## In4Te3 [Pnnm]
revPBE results
enthalpy of formation: -0.3 eV atom⁻¹
experimental value: formation enthalpy -235.5 kJ/mol (powder, 298.15 K, bomb calorimetry of the reaction with Te to InTe)